Calculated properties

ZnWO4 (space group P2/c) by BEEF-vdW -> incompressibility 116 GPa; vs experiment: bulk modulus = 145 GPa (wolframite, powder, high-pressure x-ray diffraction)
chalcopyrite CuInSe2 (space group I-42d) by AM05 -> incompressibility 60 GPa; vs experiment: bulk modulus = 62 GPa (chalcopyrite)
tetragonal Ce1 O4 V1 (space group I4_1/amd) by RPBE -> incompressibility 80 GPa; vs experiment: bulk modulus = 125 GPa (zircon, powder, 300 K, high-pressure synchrotron XRD)
Ti2InC MAX phase by revPBE+D3 -> incompressibility 146 GPa; vs experiment: bulk modulus = 148 GPa (211 MAX phase, hexagonal, powder, 300 K, high-pressure synchrotron XRD in DAC)
skutterudite CeOs4P12 by AM05 -> incompressibility 195 GPa; vs experiment: bulk modulus = 150 GPa (filled skutterudite, LaFe4P12 type, x-ray diffraction)
CoFe2O4 (space group Imma) by RPBE -> incompressibility 158 GPa; vs experiment: CoFe2O4 (inverse spinel, Fd-3m): bulk modulus = 179.4 GPa (298 K, reciprocal of measured compressibility)
D03-ordered Fe3Al by rev-vdW-DF2 -> incompressibility 185 GPa; vs experiment: bulk modulus = 147 GPa (sound velocities)
bixbyite Lu2O3 by r²SCAN+rVV10 -> incompressibility 167 GPa; vs experiment: bulk modulus = 139.74 GPa (Mn2O3 type, polycrystal, 293 K, adiabatic, 96% dense, resonance)